{"compound": "T1-phase sodium niobate", "system": "biaxial ε_∥ = -3%, (001) plane", "method": "HSE06@PBE", "calculated smallest direct gap [eV]": 3.648, "experiment": "unstrained NaNbO3 (Pbcm): smallest direct gap 4.45 eV (295 K, spectroscopic ellipsometry)"}
{"compound": "cubic ZnTe (zinc telluride)", "space_group": "F-43m", "method": "HSE06 hybrid DFT", "calculated smallest direct gap [eV]": 1.976, "experiment": "band gap 2.26 eV (cubic, 300 K)"}
{"compound": "SnSi3Ge4", "space_group": "Pmm2", "system": "-1.5% biaxial strain in the (001) plane", "method": "SCAN", "calculated smallest direct gap [eV]": 0.500}
{"compound": "AgTaO3", "space_group": "Pm-3m", "method": "DFT (PBEsol)", "calculated smallest direct gap [eV]": 2.127}